First-principles data

compound & symmetry & case & functional & remark & result & observed \\
\hline
tetragonal CaK$_{2}$Br$_{4}$ & I4/mmm, #139 & - & PET-OMat-S (machine-learned potential) & - & formation energy -2.0 eV atom⁻¹ & - \\
inverse Heusler AlCoMn$_{2}$ & - & - & DFT-HSE06 & doubtful & calculated VBM–CBM gap 0.0 eV & - \\
tetragonal AuPt$_{4}$CrP & P4/mmm, #123 & on the lattice of CrPt4CoP & PBEsol+DMFT & - & calculated VBM–CBM gap 0.0 eV & - \\
CuAl2-type Sn$_{2}$Fe & - & -0.8% biaxial strain in the (001) plane & r2SCAN+rVV10 & doubtful & cell volume per atom 19 Å3/atom & unstrained Sn2Fe (I4/mcm): volume = 18.97 Å³/atom (diffraction) \\
tetragonal Al$_{4}$Au$_{3}$La$_{2}$Ge & P$\bar{4}$m2, #115 & - & DFT-PBEsol & - & density of states within about 0.2 eV of the Fermi energy 0.385 states/eV per atom & - \\
monoclinic ZnNiLu$_{2}$O$_{6}$ & C2/m, #12 & - & vdW-DF-cx & - & electron effective mass m* 1.65 m0 & - \\
Mg4NiPtS8 & C2/m & -0.8% uniaxial strain along [100] & DFT-r2SCAN & - & distance from S to its farthest first-shell neighbor 2.580 Å; mean lateral strain ε$_{lat}$ 0.288 % & - \\
triclinic C$_{6}$H$_{12}$CuN$_{2}$O$_{8}$ & P$\bar{1}$, #2 & - & rVV10 & - & calculated VBM–CBM gap 1.0 eV & - \\
rhombohedral CsCN & R3m, #160 & - & BEEF-vdW & - & cell volume per atom 28 Å3/atom & - \\
orthorhombic Al$_{3}$CoNb$_{2}$ & Cmmm, #65 & - & PET-OMat-S (machine-learned potential) & - & formation energy -0.3 eV atom⁻¹ & - \\
Sr2Ni6Sn & C2/m & -0.5% uniaxial strain along [100] & DFT-r2SCAN & - & calculated VBM–CBM gap 0.0 eV & - \\
orthorhombic Sc$_{2}$S$_{2}$Te & Immm, #71 & +3% biaxial strain in the (001) plane & AM05 & - & calculated min. direct gap 1.194 eV & - \\